DFT results

Calculations on MoN in I4/mmm with PET-MAD-S 1.6 (machine-learned potential) (remark: doubtful: it includes the strain energy of another functional's geometry) yield a formation energy per atom of -0.25 eV/atom. Experimentally, MoN (phase not stated) has a formation enthalpy of -0.363 eV/atom.
With vdW-DF, we obtain for BiLaLi2S4 in C2/m a formation energy per atom of -1.48 eV/atom.
Calculations on Cl5Pb2Rb in I4/mcm (at 3 GPa) with PBEsol yield an average volume per atom of 24.7 A^3/atom.
Calculations on fluorite HfO2 with PET-MAD-S 1.6 (machine-learned potential) yield a min. optical phonon freq. at Γ (imag. as negative) of 227.2 cm⁻¹.
With PBE, we obtain for Nb3AsP2 in Cm (Cm order with 25% unlike pairs) an average volume per atom of 16.7 A^3/atom.
With PET-MAD-S 1.6+D3(BJ) (machine-learned potential), we obtain for P2PbSi in R3m an elastic stiffness constant C11 of 94.56 GPa, an elastic stiffness constant C12 of 25.63 GPa, an elastic stiffness constant C13 of 3.35 GPa, an elastic stiffness constant C33 of 29.73 GPa and an elastic stiffness constant C44 of -1.11 GPa.
With r2SCAN, we obtain for L12 Pt3Zn in Pm-3m an average volume per atom of 14.8 A^3/atom. In the lab, it shows a volume of 14.75 Å³/atom (diffraction).
With optB86b-vdW+U, we obtain for H2MnO2 in C2/m a magnetic moment of 0.00 μ_B/atom.
Calculations on Co3FeNb2 in P63/mmc with PBEsol yield a D(E) averaged from about 0.4 eV below to about 0.4 eV above EF of 1.355 states/eV per atom, a spin polarization P close to the Fermi level of -1.37 % and a highest spin moment of any atom of 1.290 μB.
With LDA (VWN), we obtain for ordered PbS0.5Se0.5 in P4/nmm a calculated electronic band gap of 0.24 eV. Experiment gives PbS0.5Se0.5 (alloy, Fm-3m) a band gap of 0.33 eV (300 K).
With LDA, we obtain for CHf3Mo3N5 in P3m1 (remark: doubtful: it includes the strain energy of another functional's geometry) a formation energy per atom of -1.17 eV/atom.
Calculations on AsGaLuP in Pmm2 (-0.8% biaxial strain in the (010) plane) with PBEsol yield an E_strained − E_unstrained of 1.230 meV atom⁻¹ and a mean biaxial stress (tension positive) of -0.909 GPa.
With PBEsol, we obtain for MgZnGe2O6 in R3 a crystallographic density Dx of 5.575 g/cm³, a mean nearest-neighbour distance of 1.903 angstrom, a cell length a of 4.969 angstrom, a c of 13.83 angstrom and a mean distance d_avg of the 6 nearest atoms from the Ge site of 1.912 angstrom.
With LDA, we obtain for rocksalt NiO (-1.5% biaxial strain in the (001) plane) (remark: not the ground state; doubtful) an average volume per atom of 8.2 A^3/atom. When unstrained NiO (Fm-3m) is measured, the volume is 9.08 Å³/atom (diffraction).
Calculations on Cd3Hg3SeTe5 in Cm (-1% uniaxial strain along [100]) with PBEsol yield an average volume per atom of 33.4 A^3/atom.
Calculations on CrN in P-6m2 (+2.4% biaxial strain in the (11-20) plane) with PET-OMAD-S (machine-learned potential) yield an average volume per atom of 8.1 A^3/atom. Experiment gives unstrained CrN (Fm-3m) a volume of 8.92 Å³/atom (diffraction).
With PBEsol, we obtain for BiCa2NbO6 in Pmm2 an average volume per atom of 16.3 A^3/atom.
Calculations on AsPSnZn in I212121 with PET-MAD-S 1.6 (machine-learned potential) yield a Voigt–Reuss–Hill shear modulus of 35.61 GPa and an aggregate Young's modulus Y (VRH) of 89.65 GPa.
With r2SCAN, we obtain for a two-dimensional (2D) nanosheet of PtS2 (+2% biaxial strain in its plane) a calculated electronic band gap of 1.91 eV.
With r2SCAN, we obtain for Pb6S5Se in C2/m (-1.5% biaxial strain in the (001) plane) an average volume per atom of 26.7 A^3/atom.
With PET-OMat-S (machine-learned potential), we obtain for ordered Sn0.25Ge0.75Te in Cm (-1% biaxial strain in the (001) plane) an average volume per atom of 29.4 A^3/atom.
Calculations on AlFMnO5Sr2 in Pmmm with r2SCAN (remark: not the ground state; doubtful) yield a D(E) averaged from about 0.2 eV below to about 0.2 eV above EF of 0.053 states/eV per atom and a spin polarization P close to the Fermi level of -11.66 %.
With rVV10, we obtain for Hf3S4Se2 in P-3m1 a crystallographic density Dx of 6.394 g/cm³, a mean nearest-neighbour distance of 2.599 angstrom, a cell length a of 3.709 angstrom, a c of 17.91 angstrom and a mean distance d_avg of the 6 nearest atoms from the Hf site of 2.615 angstrom.
With GW (G0W0 from PBE), we obtain for ordered Ga0.5Al0.5N in P3m1 (P3m1 order with 33% unlike pairs) a calculated electronic band gap of 4.12 eV.
With Stillinger-Weber (force field), we obtain for ordered Cd0.5Zn0.5Se0.5Te0.5 in P3m1 (+2.4% uniaxial strain along [11-20]) an E_strained − E_unstrained of 2.995 meV atom⁻¹ and an axial stress under uniaxial loading (tensile positive) of 1.442 GPa.
Calculations on zincblende HgSe (-0.75% biaxial strain in the (001) plane) with r2SCAN yield a min. optical phonon freq. at Γ (imag. as negative) of 115.3 cm⁻¹.
Calculations on CrCuK4S4 in I222 with LDA yield a formation energy per atom of -1.01 eV/atom.
Calculations on BAlN2 in R3m with PET-OMat-S (machine-learned potential) (remark: without LO-TO splitting) yield a highest Γ-point phonon frequency of 1001 cm⁻¹.
With PBE+D3(BJ), we obtain for ordered GeS1.5Se0.5 in P3m1 a crystallographic density Dx of 4.420 g/cm³, a mean nearest-neighbour distance of 2.446 angstrom, a cell length a of 3.455 angstrom, a c of 11.64 angstrom and a mean distance d_avg of the 6 nearest atoms from the Ge site of 2.455 angstrom.
Calculations on hexagonal close-packed Mo with PET-OMAD-S (machine-learned potential) yield an average volume per atom of 15.6 A^3/atom. In the lab, Mo (Im-3m) shows a volume of 15.59 Å³/atom (diffraction).
Calculations on AsGa6P5 in P3m1 (+2% biaxial strain in the (0001) plane) with GFN1-xTB (tight binding) yield an E_strained − E_unstrained of 8.258 meV atom⁻¹ and a mean biaxial stress (tension positive) of 2.792 GPa.
With PBEsol, we obtain for O5Ta2 in Cmmm (-0.75% uniaxial strain along [010]) a directional harmonic mean hole mass ⟨1/mh*⟩⁻¹ of 2.148 m₀, an E_strained − E_unstrained of 0.712 meV atom⁻¹ and an axial stress under uniaxial loading (tensile positive) of -2.058 GPa.